Task: estimate the rigid-ion Morse (force field) result for Co₃O₅Sr₂ (Immm, no. 71).
Answer: V/N 13.1 Å^3/atom

Q: What does PET-OMat-S (machine-learned potential) give for N₂Y₃ (C2/m, no. 12)?
A: The V/N is 18.4 Å^3/atom.

Task: estimate the DFT-PBEsol result for trigonal BaSi₂ ((101̄0) in-plane biaxial strain of +0.75%).
Answer: V/N 24.6 Å^3/atom
Experiment gives unstrained BaSi2 (P-3m1) a volume of 25.20 Å³/atom (diffraction).

Task: estimate the DFT-r2SCAN result for Ge₂MoRu₃ (P4/mmm, no. 123).
Answer: V/N 13.9 Å^3/atom

Q: What does DFT-PBEsol give for MgZnO2 (R-3m)?
A: The V/N is 9.5 Å^3/atom.

Task: estimate the DFT-r2SCAN result for ClCsO₂ (Cmcm, no. 63).
Answer: V/N 23.1 Å^3/atom

Q: What does PET-OMat-S (machine-learned potential) give for SnSi4C (Cm)?
A: The V/N is 19.0 Å^3/atom.

Q: What does rSCAN give for TaTiWSi6 (Fmm2)?
A: The V/N is 14.0 Å^3/atom.

Task: estimate the DFT-HSE06 result for Ag₂Al₂SSeTe₂ (C2, no. 5).
Answer: V/N 26.8 Å^3/atom

Task: estimate the HISS result for GaHfNi₂ (Immm, no. 71).
Answer: V/N 13.6 Å^3/atom
Measurements on GaHfNi2 (Fm-3m) find a volume of 13.81 Å³/atom (diffraction).

Q: What does vdW-DF3-opt2 give for Au₂BrCs₃ (Immm, no. 71) (at 4 GPa)?
A: The V/N is 35.3 Å^3/atom.

Q: What does r2SCAN+D3(BJ) give for F₂O₆P₂Ti (P3̄m1, no. 164) ((0001) in-plane biaxial strain of +0.75%)?
A: The V/N is 12.7 Å^3/atom.